Relaxed structures from a DFT study of interstitial Co in Si2ON2 (Cmc21)

They can include metastable forms and reference structures, such as a clean host or a free molecule. Learned potentials proposed many of the starting structures, and made any amorphous part.

A periodic cell (CoN32O16Si32, charge +1, atomic moments summing to 2 μB), relaxed in r2SCAN with forces of up to 0.22 eV/Å left:
81
Lattice="8.8846 -5.5009 0 -8.8846 -5.5009 0 0 -5.5009 -9.712" pbc="T T T"
O -4.441 -12.605 -9.467
O 4.454 -12.606 -9.467
O 0.007 -9.872 -9.473
O 0.006 -15.329 -9.371
N -2.523 -14.454 -8.975
N 2.536 -14.454 -8.975
N -6.941 -11.709 -8.975
N -1.937 -11.707 -8.97
N 1.95 -11.707 -8.97
N 6.953 -11.709 -8.975
N -2.486 -8.954 -8.968
N 2.499 -8.954 -8.967
Si -1.564 -11.864 -7.3
Si 1.575 -11.863 -7.3
Si -5.954 -9.076 -7.306
Si -2.836 -9.115 -7.296
Si 2.848 -9.115 -7.295
Si 5.966 -9.076 -7.307
Si -1.597 -6.363 -7.307
Si 1.609 -6.363 -7.307
Co 0.006 -4.217 -7.181
O 0.006 -12.285 -7.072
O -4.406 -9.451 -7.029
O 4.418 -9.452 -7.029
O 0.006 -6.572 -7.013
N -6.936 -10.308 -6.558
N 6.948 -10.308 -6.558
N -2.52 -13.084 -6.541
N 2.531 -13.084 -6.541
N -1.894 -10.346 -6.543
N 1.906 -10.346 -6.543
N -2.486 -7.597 -6.536
N 2.498 -7.596 -6.536
Si -1.558 -10.201 -4.859
Si 1.571 -10.201 -4.859
Si -2.856 -7.453 -4.858
Si 2.869 -7.453 -4.858
Si -5.994 -7.435 -4.861
Si 6.007 -7.435 -4.861
Si -1.595 -4.687 -4.844
Si 1.607 -4.687 -4.844
O 0.007 -4.34 -4.73
O 0.006 -9.875 -4.59
O -4.423 -7.113 -4.617
O 4.436 -7.113 -4.616
N -1.942 -11.708 -4.108
N 1.955 -11.708 -4.108
N -6.366 -8.95 -4.106
N -2.487 -8.959 -4.111
N 2.499 -8.959 -4.111
N 6.379 -8.95 -4.106
N -1.928 -6.202 -4.115
N 1.942 -6.202 -4.115
Si -2.855 -9.104 -2.437
Si 2.867 -9.104 -2.436
Si -7.31 -6.358 -2.436
Si 7.323 -6.358 -2.436
Si -1.566 -6.35 -2.434
Si 1.578 -6.349 -2.434
Si -2.879 -3.601 -2.43
Si 2.891 -3.601 -2.429
O 0.006 -12.201 -2.191
O -4.424 -9.44 -2.184
O 4.437 -9.439 -2.185
O 0.006 -6.674 -2.196
N -1.906 -10.335 -1.681
N 1.919 -10.335 -1.681
N -6.37 -7.589 -1.685
N -2.496 -7.588 -1.688
N 2.508 -7.588 -1.688
N 6.383 -7.59 -1.685
N -1.939 -4.838 -1.687
N 1.951 -4.838 -1.686
Si -2.874 -7.432 -0.02
Si 2.887 -7.432 -0.021
Si -7.29 -4.687 -0.006
Si -1.563 -4.696 -0.014
Si 1.576 -4.695 -0.013
Si 7.303 -4.688 -0.006
Si -2.867 -1.95 -0.016
Si 2.88 -1.949 -0.016

A periodic cell (CoN32O16Si32, charge +1, net moment 2 μB), relaxed in DD-RSH-CAM:
81
Lattice="8.8846 -5.5009 0 -8.8846 -5.5009 0 0 -5.5009 -9.712" pbc="T T T"
Si -2.864 -7.433 -9.711
Si 2.869 -7.431 -9.709
O 0.003 -15.347 -9.529
O -4.437 -12.636 -9.494
O 4.442 -12.637 -9.494
O 0.003 -9.86 -9.519
N -1.876 -11.72 -8.976
N 1.88 -11.719 -8.975
N -2.455 -14.428 -8.943
N 2.459 -14.43 -8.944
N -6.916 -11.683 -8.943
N 6.921 -11.684 -8.945
N -2.479 -8.937 -8.945
N 2.483 -8.937 -8.948
Si -1.573 -11.826 -7.262
Si 1.579 -11.826 -7.26
Si -6.013 -9.076 -7.276
Si -2.867 -9.07 -7.277
Si 2.872 -9.07 -7.279
Si 6.018 -9.077 -7.275
Si -1.57 -6.323 -7.277
Si 1.576 -6.324 -7.275
O 0.003 -12.114 -7.057
O -4.44 -9.34 -7.078
O 4.445 -9.34 -7.078
O 0.002 -6.584 -7.076
N -2.471 -13.079 -6.52
N 2.476 -13.079 -6.518
N -6.904 -10.33 -6.516
N -1.981 -10.334 -6.522
N 1.987 -10.333 -6.524
N 6.909 -10.33 -6.514
N -2.455 -7.582 -6.517
N 2.46 -7.583 -6.515
Si -1.574 -10.189 -4.855
Si 1.578 -10.19 -4.857
Si -6.004 -7.434 -4.851
Si -2.856 -7.438 -4.856
Si 2.861 -7.437 -4.854
Si 6.009 -7.436 -4.852
Si -1.571 -4.68 -4.853
Si 1.576 -4.68 -4.854
O 0.003 -9.932 -4.665
O -4.429 -7.171 -4.647
O 4.434 -7.171 -4.647
O 0.003 -4.418 -4.638
N -1.986 -11.68 -4.093
N 1.99 -11.679 -4.09
N -6.416 -8.929 -4.091
N -2.45 -8.928 -4.087
N 2.454 -8.929 -4.09
N 6.42 -8.929 -4.089
N -1.961 -6.182 -4.086
N 1.966 -6.181 -4.084
Si -2.859 -9.085 -2.433
Si 2.864 -9.084 -2.434
Si -7.307 -6.33 -2.432
Si -1.591 -6.311 -2.427
Si 1.596 -6.312 -2.426
Si 7.312 -6.329 -2.434
Si -2.873 -3.564 -2.43
Si 2.878 -3.564 -2.432
O 0.002 -12.091 -2.225
O -4.433 -9.328 -2.218
O 4.438 -9.328 -2.218
O 0.002 -6.591 -2.129
N -1.977 -10.339 -1.66
N 1.982 -10.338 -1.663
N -6.418 -7.581 -1.656
N -2.436 -7.594 -1.653
N 2.442 -7.594 -1.65
N 6.423 -7.58 -1.657
N -1.992 -4.828 -1.659
N 1.997 -4.828 -1.66
Co 0.002 -7.313 -0.061
Si -2.88 -7.444 -0.002
Si 2.884 -7.443 0
Si -7.298 -4.697 -0.005
Si -1.568 -4.659 -0.008
Si 1.572 -4.66 -0.009
Si 7.303 -4.696 -0.003

A periodic cell (CoN32O16Si32, charge -1), relaxed in DD-RSH-CAM with forces of up to 0.15 eV/Å left:
81
Lattice="8.8846 -5.5009 0 -8.8846 -5.5009 0 0 -5.5009 -9.712" pbc="T T T"
Si 2.865 -12.942 -9.686
Si -7.289 -10.205 -9.676
Si -1.585 -10.206 -9.677
Si 1.588 -10.176 -9.67
Si 7.307 -10.174 -9.671
Si -2.855 -7.44 -9.685
O 0.011 -15.455 -9.454
O 4.447 -12.666 -9.493
O -0.001 -9.953 -9.457
Co 4.447 -8.877 -9.127
N -2.501 -14.471 -8.903
N 2.464 -14.428 -8.917
N -6.815 -11.685 -8.932
N -2.057 -11.685 -8.93
N 1.969 -11.701 -8.922
N 6.925 -11.698 -8.923
N 2.512 -8.974 -8.901
N -2.453 -8.926 -8.917
Si -1.619 -11.85 -7.295
Si 1.548 -11.839 -7.266
Si -6.018 -9.079 -7.26
Si -2.857 -9.078 -7.26
Si 1.629 -6.35 -7.297
Si -1.538 -6.338 -7.267
Si 2.845 -9.098 -7.237
Si 6.05 -9.097 -7.238
O -0.032 -12.101 -7.09
O 0.043 -6.602 -7.092
O 4.448 -9.474 -7.033
O -4.437 -9.309 -7.045
N -2.472 -13.101 -6.474
N 2.436 -13.093 -6.491
N -6.879 -10.355 -6.495
N -1.997 -10.354 -6.495
N 1.952 -10.352 -6.477
N 6.945 -10.351 -6.478
N -2.426 -7.592 -6.491
N 2.483 -7.6 -6.474
Si -1.588 -10.199 -4.835
Si 1.563 -10.201 -4.82
Si -6.021 -7.445 -4.832
Si -2.853 -7.445 -4.832
Si 2.869 -7.449 -4.816
Si 6.027 -7.448 -4.816
Si -1.552 -4.7 -4.82
Si 1.599 -4.698 -4.835
O -4.437 -7.185 -4.658
O -0.012 -9.94 -4.625
O 4.448 -7.202 -4.611
O 0.023 -4.44 -4.624
N -1.987 -11.684 -4.053
N 1.982 -11.685 -4.068
N -6.429 -8.931 -4.065
N -2.445 -8.931 -4.064
N 2.445 -8.936 -4.059
N 6.451 -8.936 -4.059
N -1.972 -6.184 -4.068
N 1.998 -6.183 -4.054
Si -2.865 -9.064 -2.394
Si 2.863 -9.078 -2.398
Si -7.293 -6.331 -2.401
Si -1.582 -6.33 -2.401
Si 1.577 -6.317 -2.393
Si 7.318 -6.318 -2.392
Si -2.853 -3.576 -2.399
Si 2.875 -3.564 -2.394
O -4.437 -9.413 -2.291
O 0.01 -12.094 -2.209
O 4.447 -9.288 -2.245
O 0.001 -6.593 -2.211
N -6.367 -7.557 -1.669
N -2.506 -7.558 -1.669
N -1.968 -10.326 -1.629
N 1.964 -10.325 -1.641
N 2.459 -7.582 -1.634
N 6.436 -7.583 -1.634
N -1.954 -4.823 -1.641
N 1.978 -4.825 -1.629
O -4.435 -6.035 -0.423
Si -5.627 -7.158 -0.117
Si -3.243 -7.16 -0.116

A periodic cell (CoN32O16Si32, charge -1, net moment 2 μB), relaxed in DD-RSH-CAM with forces of up to 0.11 eV/Å left:
81
Lattice="8.8846 -5.5009 0 -8.8846 -5.5009 0 0 -5.5009 -9.712" pbc="T T T"
Si 2.868 -12.944 -9.682
Si -7.261 -10.202 -9.678
Si -1.614 -10.202 -9.678
Si 1.548 -10.205 -9.658
Si 7.346 -10.204 -9.659
Si -2.858 -7.442 -9.682
O 0.049 -15.493 -9.468
O 4.447 -12.639 -9.492
O -0.038 -9.99 -9.473
Co 4.446 -8.953 -9.395
N -2.41 -14.514 -8.887
N 2.486 -14.432 -8.914
N -6.789 -11.672 -8.919
N -2.083 -11.671 -8.919
N 1.95 -11.729 -8.919
N 6.942 -11.726 -8.919
N 2.42 -9.018 -8.884
N -2.476 -8.93 -8.914
Si -1.621 -11.852 -7.29
Si 1.551 -11.848 -7.258
Si -6.015 -9.085 -7.252
Si -2.859 -9.084 -7.252
Si 2.821 -9.103 -7.265
Si 6.074 -9.101 -7.266
Si 1.632 -6.352 -7.291
Si -1.541 -6.346 -7.259
O -0.034 -12.089 -7.087
O 4.448 -9.341 -7.13
O 0.044 -6.588 -7.09
O -4.437 -9.314 -7.028
N -2.458 -13.11 -6.475
N 2.431 -13.106 -6.476
N -6.87 -10.36 -6.485
N -2.003 -10.359 -6.485
N 1.981 -10.372 -6.464
N 6.916 -10.37 -6.466
N -2.421 -7.604 -6.477
N 2.467 -7.61 -6.475
Si -1.598 -10.201 -4.825
Si 1.561 -10.203 -4.823
Si 2.866 -7.458 -4.822
Si 6.029 -7.458 -4.822
Si -6.018 -7.445 -4.82
Si -2.855 -7.444 -4.821
Si -1.55 -4.701 -4.824
Si 1.609 -4.701 -4.825
O -0.018 -9.94 -4.627
O -4.437 -7.175 -4.648
O 4.448 -7.213 -4.626
O 0.03 -4.439 -4.627
N -1.997 -11.687 -4.051
N 1.971 -11.689 -4.067
N 2.436 -8.939 -4.058
N 6.459 -8.939 -4.058
N -1.96 -6.187 -4.068
N 2.008 -6.186 -4.05
N -6.393 -8.945 -4.045
N -2.481 -8.944 -4.045
Si -2.847 -9.053 -2.36
Si 2.865 -9.073 -2.402
Si -7.305 -6.322 -2.404
Si -1.569 -6.321 -2.405
Si 1.583 -6.319 -2.391
Si 7.312 -6.319 -2.391
Si -2.855 -3.572 -2.402
Si 2.858 -3.552 -2.359
O 4.447 -9.277 -2.262
O 0.003 -12.094 -2.213
O 0.007 -6.592 -2.214
O -4.437 -9.359 -2.088
N -6.383 -7.538 -1.665
N -2.489 -7.539 -1.665
N -1.957 -10.328 -1.622
N 1.976 -10.324 -1.644
N 2.462 -7.583 -1.63
N 6.432 -7.582 -1.631
N -1.966 -4.823 -1.644
N 1.968 -4.827 -1.622
O -4.434 -5.966 -0.488
Si -5.62 -7.086 -0.14
Si -3.25 -7.09 -0.138

A periodic cell (CoN32O16Si32, charge -2, net moment 1 μB), relaxed in DD-RSH-CAM:
81
Lattice="8.8846 -5.5009 0 -8.8846 -5.5009 0 0 -5.5009 -9.712" pbc="T T T"
Si -2.896 -12.897 -9.678
Si 2.928 -12.893 -9.677
Si -1.567 -10.162 -9.677
Si 1.598 -10.158 -9.678
Si -7.273 -10.119 -9.641
Si 7.301 -10.126 -9.644
O -4.478 -12.647 -9.508
O 4.509 -12.65 -9.498
O 0.015 -9.953 -9.465
O 0.013 -15.325 -9.353
N -2.481 -14.369 -8.873
N 2.508 -14.363 -8.871
N -6.87 -11.624 -8.886
N -2.009 -11.64 -8.897
N 2.041 -11.636 -8.899
N 6.902 -11.629 -8.884
N -2.406 -8.882 -8.905
N 2.436 -8.877 -8.908
Si -1.571 -11.806 -7.24
Si 1.604 -11.803 -7.242
Si -5.964 -9.038 -7.238
Si -2.808 -9.048 -7.243
Si 2.839 -9.044 -7.246
Si 5.995 -9.041 -7.238
Si -1.566 -6.285 -7.245
Si 1.597 -6.282 -7.246
O 0.017 -12.086 -7.086
O -4.387 -9.306 -7.036
O 4.418 -9.304 -7.037
O 0.016 -6.519 -7.037
N -2.471 -13.062 -6.486
N 2.507 -13.057 -6.488
N -6.845 -10.306 -6.48
N -1.957 -10.319 -6.462
N 1.987 -10.314 -6.465
N 6.875 -10.309 -6.478
N -2.405 -7.566 -6.467
N 2.439 -7.562 -6.469
Si -1.559 -10.218 -4.769
Si 1.59 -10.214 -4.772
Si -5.974 -7.427 -4.828
Si -2.818 -7.44 -4.807
Si 2.852 -7.438 -4.808
Si 6.01 -7.429 -4.824
Si -1.57 -4.67 -4.827
Si 1.603 -4.668 -4.828
O 0.016 -9.862 -4.664
O 0.016 -4.468 -4.715
O -4.395 -7.166 -4.635
O 4.429 -7.168 -4.637
N -1.95 -11.732 -4.091
N 1.981 -11.731 -4.098
N -6.364 -8.938 -4.073
N 6.395 -8.941 -4.071
N -1.951 -6.164 -4.05
N 1.986 -6.161 -4.051
N -2.438 -8.924 -4.032
N 2.468 -8.921 -4.033
O 0.011 -2.391 -2.991
Si -7.729 -6.738 -2.587
Si 7.753 -6.735 -2.571
Si -2.844 -9.031 -2.353
Si 2.875 -9.028 -2.353
Si -1.564 -6.291 -2.383
Si 1.6 -6.287 -2.385
Si -2.855 -3.556 -2.391
Si 2.884 -3.55 -2.391
O -4.43 -9.298 -2.177
O 4.46 -9.309 -2.183
O 0.019 -6.575 -2.18
Co 0.019 -10.574 -1.862
N -6.47 -7.585 -1.658
N 6.494 -7.592 -1.653
N -2.508 -7.484 -1.632
N 2.551 -7.476 -1.635
N -1.959 -4.806 -1.624
N 1.989 -4.801 -1.626
N -1.945 -10.14 -1.542
N 1.968 -10.123 -1.538
Si -2.789 -1.886 -0.013
Si 2.818 -1.88 -0.018

A periodic cell (CoN32O16Si32, charge -5), relaxed in DD-RSH-CAM with forces of up to 0.12 eV/Å left:
81
Lattice="8.8846 -5.5009 0 -8.8846 -5.5009 0 0 -5.5009 -9.712" pbc="T T T"
Si 2.897 -12.905 -9.696
Si 1.592 -10.124 -9.674
Si -2.823 -7.503 -9.71
Si 2.825 -7.318 -9.701
O 4.481 -12.665 -9.564
Si -1.58 -10.314 -9.593
O -4.469 -12.532 -9.544
Si 7.458 -10.146 -9.532
O 0.004 -9.942 -9.487
Si 1.206 -15.518 -9.437
N -1.802 -11.911 -8.992
N 6.965 -11.785 -9.001
N -7.017 -11.637 -8.996
N 6.152 -9.013 -8.993
N 2.471 -14.343 -8.933
N 2.065 -11.597 -8.913
N -2.506 -9.02 -8.93
N 2.473 -8.85 -8.937
Si -0.976 -12.891 -7.643
Co 8.676 -9.817 -7.644
Si -1.339 -6.321 -7.369
Si 1.151 -6.143 -7.411
Si 5.979 -9.117 -7.279
Si -6.06 -9.001 -7.274
Si 1.661 -11.699 -7.239
Si -2.872 -9.048 -7.213
Si 2.842 -8.904 -7.243
O -4.497 -9.253 -7.079
O 0.091 -11.83 -6.994
O 4.399 -9.291 -6.995
O -0.018 -7.276 -7.014
N -2.382 -13.161 -6.532
N 2.497 -12.982 -6.481
N 6.911 -10.344 -6.489
N -6.971 -10.219 -6.473
N -2.086 -10.238 -6.451
N 2.025 -10.213 -6.477
N -2.544 -7.469 -6.546
N 2.471 -7.414 -6.535
Si -1.606 -10.179 -4.913
Si -2.863 -7.446 -4.882
Si 2.889 -7.36 -4.903
Si 6.082 -7.41 -4.912
Si 1.562 -10.099 -4.826
Si -6.026 -7.366 -4.818
Si -1.606 -4.699 -4.835
Si 1.568 -4.638 -4.833
O 4.487 -7.166 -4.688
O -0.01 -9.898 -4.616
O -4.448 -7.178 -4.58
O -0.02 -4.469 -4.575
N -1.961 -11.682 -4.081
N 1.996 -11.598 -4.067
N -2.448 -8.908 -4.05
N 6.443 -8.924 -4.072
N -6.502 -8.845 -4.059
N 2.452 -8.833 -4.071
N -2.015 -6.176 -4.056
N 2.041 -6.103 -4.054
Si -2.886 -9.123 -2.411
Si 2.855 -9.046 -2.392
Si -1.609 -6.354 -2.396
Si 1.583 -6.282 -2.413
Si 7.279 -6.279 -2.398
Si -7.305 -6.191 -2.373
Si -2.831 -3.584 -2.409
Si 2.816 -3.498 -2.41
O -4.505 -9.284 -2.272
O 4.462 -9.258 -2.255
O -0.002 -6.56 -2.26
O -0.002 -12.013 -2.245
N -2.507 -7.612 -1.669
N 6.498 -7.636 -1.654
N -6.462 -7.528 -1.651
N -2.18 -10.413 -1.608
N 2.074 -10.29 -1.619
N 2.473 -7.514 -1.645
N -2.009 -4.88 -1.596
N 1.951 -4.775 -1.64
O -0.091 -9.609 -0.678
Si -2.92 -7.484 -0.006

A periodic cell (CoN32O16Si32, charge -5), relaxed in DD-RSH-CAM with forces of up to 0.17 eV/Å left:
81
Lattice="8.8846 -5.5009 0 -8.8846 -5.5009 0 0 -5.5009 -9.712" pbc="T T T"
Si 2.908 -12.902 -9.693
Si 1.589 -10.129 -9.67
Si -2.822 -7.499 -9.71
Si 2.828 -7.329 -9.702
O 4.486 -12.639 -9.573
O -4.475 -12.507 -9.561
Si -1.581 -10.308 -9.596
Si 7.386 -10.154 -9.582
Si 1.291 -15.548 -9.497
O 0.004 -9.944 -9.485
N -1.814 -11.898 -8.992
N 6.952 -11.774 -9
N -7.002 -11.646 -8.995
N 6.105 -9.011 -9.02
N 2.523 -14.36 -8.949
N 2.058 -11.606 -8.91
N -2.498 -9.01 -8.933
N 2.471 -8.856 -8.936
Si -0.988 -12.866 -7.627
Co 8.691 -9.742 -7.6
Si -1.346 -6.311 -7.364
Si 1.173 -6.145 -7.399
Si 5.971 -9.121 -7.29
Si -6.031 -9.01 -7.275
Si 1.654 -11.708 -7.236
Si -2.845 -9.042 -7.214
Si 2.83 -8.908 -7.24
O -4.463 -9.219 -7.083
O -0.02 -7.303 -7.125
O 0.082 -11.807 -6.979
O 4.385 -9.269 -7.004
N -2.401 -13.156 -6.532
N 2.49 -12.992 -6.48
N 6.812 -10.374 -6.461
N -2.068 -10.239 -6.454
N 2.026 -10.222 -6.471
N -2.515 -7.472 -6.537
N 2.445 -7.424 -6.523
N -6.858 -10.253 -6.446
Si -1.605 -10.178 -4.913
Si -2.858 -7.44 -4.88
Si 2.879 -7.361 -4.894
Si 6.07 -7.414 -4.91
Si 1.561 -10.102 -4.825
Si -6.026 -7.371 -4.817
Si -1.618 -4.703 -4.844
Si 1.583 -4.645 -4.841
O 4.476 -7.168 -4.673
O -0.01 -9.896 -4.6
O -4.447 -7.176 -4.585
O -0.019 -4.468 -4.622
N -1.968 -11.68 -4.081
N 2 -11.597 -4.06
N -2.455 -8.91 -4.052
N 6.448 -8.921 -4.067
N -6.508 -8.845 -4.052
N 2.449 -8.839 -4.063
N -2.007 -6.179 -4.047
N 2.03 -6.11 -4.043
Si -2.896 -9.111 -2.416
Si 2.859 -9.042 -2.388
Si -1.607 -6.35 -2.391
Si 1.579 -6.284 -2.404
Si 7.277 -6.282 -2.403
Si -7.307 -6.198 -2.373
Si -2.83 -3.582 -2.409
Si 2.81 -3.502 -2.408
O -4.509 -9.283 -2.269
O -0.005 -12.007 -2.246
O 4.461 -9.263 -2.249
O -0.003 -6.566 -2.242
N -2.51 -7.607 -1.672
N 6.494 -7.629 -1.656
N -6.468 -7.531 -1.651
N -2.179 -10.403 -1.608
N 2.07 -10.289 -1.602
N 2.474 -7.516 -1.64
N -2.005 -4.873 -1.599
N 1.95 -4.779 -1.634
O -0.087 -9.675 -0.626
Si -2.928 -7.471 -0.009

A periodic cell (CoN32O16Si32, charge -5, net moment 2 μB), relaxed in DD-RSH-CAM with forces of up to 0.19 eV/Å left:
81
Lattice="8.8846 -5.5009 0 -8.8846 -5.5009 0 0 -5.5009 -9.712" pbc="T T T"
Si 7.264 -10.18 -9.704
Si -1.202 -10.034 -9.688
Si -2.804 -7.495 -9.706
O -0.017 -15.47 -9.58
Si -2.923 -12.904 -9.625
O -4.54 -12.784 -9.57
O 4.492 -12.791 -9.542
Co -0.114 -11.935 -9.201
N 2.446 -14.438 -8.996
N -6.929 -11.695 -8.978
N 2.129 -11.62 -8.964
N 2.393 -8.976 -8.954
N -2.499 -14.451 -8.923
N 6.892 -11.681 -8.947
N -2.342 -8.917 -8.911
N -2.292 -11.617 -8.766
Si 1.188 -11.867 -7.305
Si 2.837 -9.161 -7.331
Si -6.047 -9.05 -7.329
Si -2.845 -9.131 -7.305
Si 6.036 -9.068 -7.259
Si 1.577 -6.36 -7.314
Si -1.603 -6.35 -7.275
Si -1.333 -11.845 -7.242
O -4.461 -9.325 -7.158
O 4.436 -9.349 -7.08
O -0.003 -6.613 -7.108
N 2.336 -13.112 -6.568
N -6.881 -10.367 -6.569
N 6.931 -10.336 -6.554
N 2.47 -7.62 -6.559
N -2.383 -13.123 -6.495
N 1.918 -10.351 -6.539
N -1.974 -10.326 -6.474
N -2.49 -7.613 -6.542
O -0.038 -11.943 -6.105
Si 1.516 -10.224 -4.895
Si -6.095 -7.463 -4.934
Si 2.931 -7.498 -4.911
Si 6.117 -7.486 -4.86
Si -2.889 -7.419 -4.859
Si 1.599 -4.735 -4.9
Si -1.57 -10.185 -4.838
O -4.515 -7.286 -4.756
Si -1.589 -4.797 -4.843
O 4.51 -7.305 -4.704
O 0.024 -4.559 -4.731
O -0.01 -9.829 -4.516
N -2.129 -6.167 -4.168
N 2.164 -6.179 -4.152
N 1.992 -11.687 -4.093
N 2.485 -8.973 -4.126
N -6.482 -8.941 -4.119
N -2.492 -8.936 -4.076
N 6.548 -8.94 -4.064
N -2.03 -11.665 -4.05
O 0.084 -6.749 -2.763
Si 2.936 -9.102 -2.468
Si 1.632 -6.366 -2.512
Si -7.316 -6.327 -2.452
Si 2.804 -3.612 -2.452
Si -2.884 -9.015 -2.412
Si 7.269 -6.322 -2.412
Si -2.744 -3.688 -2.413
O -0.018 -11.99 -2.253
O 4.514 -9.393 -2.287
O -4.482 -9.297 -2.259
N 2.024 -10.345 -1.684
N -6.49 -7.614 -1.694
N 2.535 -7.606 -1.711
N 6.456 -7.627 -1.663
Si -1.097 -6.459 -1.66
N 1.941 -4.883 -1.72
N -2.056 -10.341 -1.643
N -2.449 -7.603 -1.572
N -1.862 -4.864 -1.596
O 0.076 -3.495 -0.357
Si 2.882 -7.398 -0.017
Si -7.311 -4.693 -0.033
Si 1.271 -4.651 -0.032
Si 2.775 -2.016 -0.02

A periodic cell (CoN32O16Si32, charge -1, net moment 2 μB), relaxed in HSE06:
81
Lattice="8.8846 -5.5009 0 -8.8846 -5.5009 0 0 -5.5009 -9.712" pbc="T T T"
Si 2.873 -12.936 -9.686
Si -7.267 -10.195 -9.681
Si -1.607 -10.194 -9.681
Si 1.547 -10.2 -9.666
Si 7.348 -10.199 -9.666
Si -2.864 -7.435 -9.686
O 4.447 -12.578 -9.456
O 0.045 -15.421 -9.424
O -0.035 -9.917 -9.429
Co 4.446 -8.903 -9.393
N 2.519 -14.439 -8.928
N -6.823 -11.683 -8.934
N -2.049 -11.683 -8.934
N 1.911 -11.74 -8.935
N 6.981 -11.738 -8.936
N 2.465 -9.032 -8.9
N 6.43 -9.027 -8.902
N -2.508 -8.938 -8.927
Si -1.616 -11.861 -7.294
Si 1.545 -11.859 -7.263
Si -6.01 -9.092 -7.256
Si -2.863 -9.091 -7.256
Si 2.83 -9.113 -7.264
Si 6.065 -9.111 -7.264
Si -1.534 -6.357 -7.264
Si 1.627 -6.361 -7.295
O -0.035 -12.162 -7.052
O 4.448 -9.41 -7.068
O 0.045 -6.661 -7.055
O -4.437 -9.378 -6.993
N -2.49 -13.104 -6.491
N 2.463 -13.099 -6.488
N -6.902 -10.354 -6.5
N -1.972 -10.353 -6.499
N 1.939 -10.363 -6.482
N 6.957 -10.361 -6.483
N -2.453 -7.597 -6.489
N 2.499 -7.604 -6.491
Si -1.6 -10.191 -4.829
Si 1.548 -10.193 -4.828
Si -6.014 -7.433 -4.821
Si -2.86 -7.433 -4.822
Si 2.871 -7.45 -4.829
Si 6.024 -7.449 -4.829
Si -1.537 -4.691 -4.829
Si 1.611 -4.691 -4.829
O -0.026 -9.865 -4.592
O -4.437 -7.093 -4.62
O 4.448 -7.146 -4.585
O 0.037 -4.364 -4.593
N -1.964 -11.694 -4.067
N 1.929 -11.696 -4.082
N -6.352 -8.952 -4.057
N -2.522 -8.951 -4.057
N 2.463 -8.946 -4.075
N 6.432 -8.945 -4.075
N -1.919 -6.194 -4.084
N 1.975 -6.194 -4.067
Si -2.852 -9.059 -2.36
Si 2.866 -9.082 -2.41
Si -7.317 -6.33 -2.408
Si -1.557 -6.329 -2.409
Si 1.583 -6.329 -2.397
Si 7.312 -6.329 -2.397
Si -2.856 -3.581 -2.41
Si 2.863 -3.558 -2.359
O -0.003 -12.164 -2.175
O 4.447 -9.341 -2.244
O 0.013 -6.661 -2.176
O -4.437 -9.412 -2.049
N 1.938 -10.317 -1.658
N -6.362 -7.53 -1.682
N -2.51 -7.531 -1.682
N -1.929 -4.815 -1.658
N -1.923 -10.321 -1.638
N 2.498 -7.576 -1.645
N 6.396 -7.576 -1.646
N 1.935 -4.821 -1.638
O -4.434 -5.936 -0.448
Si -5.624 -7.088 -0.138
Si -3.245 -7.092 -0.136

A periodic cell (CoN32O16Si32, charge -5, net moment 2 μB), relaxed in HSE06 with forces of up to 0.16 eV/Å left:
81
Lattice="8.8846 -5.5009 0 -8.8846 -5.5009 0 0 -5.5009 -9.712" pbc="T T T"
Si 7.268 -10.174 -9.703
Si -1.212 -10.034 -9.69
Si -2.801 -7.492 -9.707
Si -2.933 -12.904 -9.623
O -0.015 -15.408 -9.544
O -4.554 -12.735 -9.537
O 4.497 -12.734 -9.507
Co -0.137 -11.882 -9.199
N 2.479 -14.452 -9.014
N -6.969 -11.71 -8.996
N 6.928 -11.69 -8.956
N 2.117 -11.632 -8.975
N 2.418 -9.005 -8.975
N -2.533 -14.464 -8.931
N -2.373 -8.929 -8.918
N -2.294 -11.61 -8.773
Si -1.332 -11.825 -7.257
Si 1.178 -11.85 -7.328
Si 2.846 -9.172 -7.342
Si -6.054 -9.055 -7.335
Si -2.857 -9.132 -7.302
Si 6.039 -9.072 -7.256
Si -1.6 -6.358 -7.273
Si 1.57 -6.373 -7.322
O -4.472 -9.382 -7.119
O -0.004 -6.683 -7.066
O 4.442 -9.41 -7.044
N 2.346 -13.1 -6.589
N -6.919 -10.363 -6.588
N 1.897 -10.345 -6.554
N 6.97 -10.327 -6.564
N -2.53 -7.601 -6.552
N 2.506 -7.616 -6.583
N -2.4 -13.107 -6.511
N -1.955 -10.313 -6.48
O -0.036 -11.994 -6.102
Si 1.516 -10.22 -4.905
Si -6.093 -7.452 -4.945
Si 2.934 -7.492 -4.924
Si 6.118 -7.473 -4.867
Si -2.884 -7.404 -4.855
Si 1.599 -4.726 -4.908
Si -1.57 -10.175 -4.839
Si -1.581 -4.787 -4.843
O -4.514 -7.212 -4.726
O 4.51 -7.237 -4.678
O 0.028 -4.487 -4.688
O -0.007 -9.793 -4.501
N -2.078 -6.176 -4.167
N 2.134 -6.186 -4.17
N -2.007 -11.663 -4.056
N 1.97 -11.689 -4.105
N 2.511 -8.98 -4.146
N -6.439 -8.948 -4.138
N -2.515 -8.936 -4.085
N 6.513 -8.944 -4.079
O 0.085 -6.825 -2.734
Si 2.935 -9.113 -2.477
Si 1.633 -6.378 -2.518
Si -7.319 -6.337 -2.46
Si 2.815 -3.621 -2.459
Si -2.871 -9.014 -2.41
Si 7.268 -6.33 -2.413
Si -2.752 -3.696 -2.418
O 4.507 -9.457 -2.258
O -0.018 -12.052 -2.222
O -4.469 -9.349 -2.223
N -2.023 -10.334 -1.651
N 1.992 -10.341 -1.7
N -6.462 -7.613 -1.71
N 2.568 -7.603 -1.725
N 6.423 -7.624 -1.675
N 1.915 -4.879 -1.738
N -2.449 -7.592 -1.568
Si -1.074 -6.453 -1.611
N -1.84 -4.854 -1.613
O 0.073 -3.463 -0.297
Si 2.889 -7.402 -0.023
Si -7.316 -4.692 -0.039
Si 1.259 -4.673 -0.041
Si 2.764 -2.025 -0.025
